First-principles data

compound, space group, case, method, mean atomic volume [A^3/atom], measured
TaVO5, I4mm, at 2 GPa, DFT (PBE), 17.0, TaVO5 (Pnma) at ambient pressure: volume 16.19 Å³/atom (diffraction)
Mn2NiO3, "P-3m1, #164", -, DFT (PBEsol), 9.8, -
Pd5SeTl, "P4/mmm, #123", -, r2SCAN meta-GGA, 16.9, -
rutile-type O2Ta, -, -, PET-MAD-S 1.6 (machine-learned potential), 11.7, O2Ta (I41/a): volume 11.31 Å³/atom (diffraction)
CoNi3Ge2Si2, Pmm2, -2.4% uniaxial strain along [010], PET-OMat-S (machine-learned potential), 12.3, -
CaGaNbO6Sr, "I-4, #82", -, r2SCAN meta-GGA, 11.9, -
CdI2-type PdTe2, -, -, DFT (PBEsol), 23.9, "volume 23.90 Å³/atom (113 K, diffraction)"
Mg3PAs, Cmme, +2.4% uniaxial strain along [001], PET-OMAD-S+D3(BJ) (machine-learned potential), 21.8, -
Ag3As2Ca3P, "P-6, #174", ε_biax = +2.4% in the (0001) plane, r2SCAN+D3(BJ)-ATM, 21.2, -
NiCu3, R-3m, -2% biaxial strain in the (0001) plane, CHGNet 0.3.0 (machine-learned potential), 11.3, -
GeN4Si2, "P2_1/m, #11", [001] axis strained uniaxially by -0.5%, GFN1-xTB (tight binding), 11.8, -
Gd2Ge4LuRu4, "Immm, #71", -, PBE+U, 18.3, -
Pb2Hg2SeTe3, Cm, +1.2% uniaxial strain along [010], DFT (PBE), 36.3, -
CN2Nb6, "P-3m1, #164", -, r2SCAN meta-GGA, 13.8, -
Li5N2ScTe, "P4/mmm, #123", -, DFT-LDA, 14.7, -
NNb, "P6_3mc, #186", -, DFT (PBE), 13.2, NNb (Fm-3m): volume 10.50 Å³/atom (diffraction)
ordered Zr0.4Ti0.6N, "R-3m, #166", ε_biax = -1.5% in the (0001) plane, DFT (PBEsol), 10.1, -
L12 Pt3Zn, "Pm-3m, #221", -, MS2, 14.4, volume 14.75 Å³/atom (diffraction)
double perovskite La2MgO6Ti, -, [100] axis strained uniaxially by -1.6%, CHGNet 0.3.0 (machine-learned potential), 12.5, unstrained La2MgO6Ti (P21/c): volume 12.10 Å³/atom (diffraction)
O4TaY, "P-4m2, #115", -, DFT-LDA, 11.0, O4TaY (P2/c): volume 12.22 Å³/atom (diffraction)
ordered In0.75Ga0.25P0.25As0.75, "R3m, #160", [11-20] axis strained uniaxially by -3%, PW91, 27.4, -
CaPt5, P6/mmm, -, MACE-MPA-0 (machine-learned potential), 18.6, -
ordered Ta0.5Nb0.5W, "C2/m, #12", "C2/m-ordered, unlike-pair fraction 67%", DFT (PBE), 17.0, -
N5NbTi4, "C2/m, #12", -, DFT (PBEsol), 9.6, -